M'-lutetium tantalate (P2/c)
functional: HSEsol
net magnetic moment: 0.00 μB/atom

cubic ordered Hg0.25Cd0.75Te (P-43m)
functional: r2SCAN+rVV10
bulk modulus: 43 GPa

tetragonal ordered Ga0.5Al0.5Sb (P-4m2)
functional: r2SCAN
shear modulus: 33 GPa
Young's modulus: 83 GPa

Na2Sr2Cd15 (R-3m), (10-11) surface
functional: r2SCAN
surface energy: 0.58 J/m2

orthorhombic ordered W0.5Mo0.5 (Cmmm)
functional: the Boltzmann equation for a metal (on r2SCAN's electron-phonon coupling, with PBEsol's spin-orbit correction)
mean free path of electrons at 300 K in r2SCAN, with any correction for spin-orbit coupling: 15.6 nm
phonon-limited resistivity at 300 K in r2SCAN, with any correction for spin-orbit coupling: 5.70 μΩ cm
resistivity at 300 K of a square wire 8 nm wide in r2SCAN, with any correction for spin-orbit coupling: 15.3 μΩ cm
Drude lifetime of the electrons at 300 K: 14.9 fs
ratio of the highest to the lowest resistivity by direction in r2SCAN, with any correction for spin-orbit coupling: 1.01
phonon-limited resistivity at 300 K along the best direction in r2SCAN, with any correction for spin-orbit coupling: 5.68 μΩ cm

chalcopyrite magnesium silicon arsenide (I-42d)
functional: at 0 K, r2SCAN+rVV10
largest clamped Pockels coefficient r: 3.07 pm/V
clamped n³r in the best direction: 78.2 pm/V
largest clamped n³r over the permittivity along the field: 7.27 pm/V

orthorhombic In2V2O7 (Pnma)
functional: r2SCAN+U+rVV10
net magnetic moment: 0.18 μB/atom

tetragonal TaW7 (P4/mmm)
functional: the Boltzmann equation for a metal (r2SCAN, scaled by Ziman's formula, with PBEsol's spin-orbit correction)
phonon-limited resistivity at 77 K by Ziman's formula in r2SCAN, with any correction for spin-orbit coupling: 0.79 μΩ cm

monoclinic Cs4Re6S13 (C2/c)
functional: Meep, on r2SCAN+rVV10 with the gap of HSE06
efficiency of a flat lens's zone at 633 nm: 80.2 %

Zn2TeS (I-42d)
functional: r2SCAN+rVV10
volume: 23.4 Å³/atom

orthorhombic K2PbO3 (potassium plumbate) (Cmc21)
functional: r2SCAN
volume: 18.5 Å³/atom
experimental value: K2PbO3 (P63/mcm): volume = 15.87 Å³/atom (diffraction)

orthorhombic TiV3 (Cmmm)
functional: PBEsol
net magnetic moment: 0.00 μB/atom

ScZr2Ga2 (P4/mbm), (201) surface
functional: r2SCAN
work function: 4.19 eV

fcc lanthanum (Fm-3m)
functional: r2SCAN
density: 6.25 g/cm³
energy above competing phases: 12 meV/atom
cohesive energy: 3.92 eV/atom
states at Fermi level: 1.97 per eV per atom
experimental value: density = 6.19 g/cm³ (ccp, 298 K); La (P63/mmc): cohesive energy = 431 kJ/mol (atomisation enthalpy)

rhombohedral ordered Zr0.75Ti0.25N (R-3m)
functional: anisotropic Eliashberg theory in r2SCAN
superconducting temperature by anisotropic Eliashberg theory in r2SCAN, with any correction for spin-orbit coupling: 13.4 K

monoclinic Zr2(AsO4)2(SO4) (Pc)
functional: the Bethe-Salpeter equation (on r2SCAN's bands)
binding energy of the lowest singlet exciton by the Bethe-Salpeter equation: 1.500 eV
height of the lowest singlet exciton above the lowest triplet: 143.6 meV
separation of the lowest singlet from the first that isn't dark: 21 meV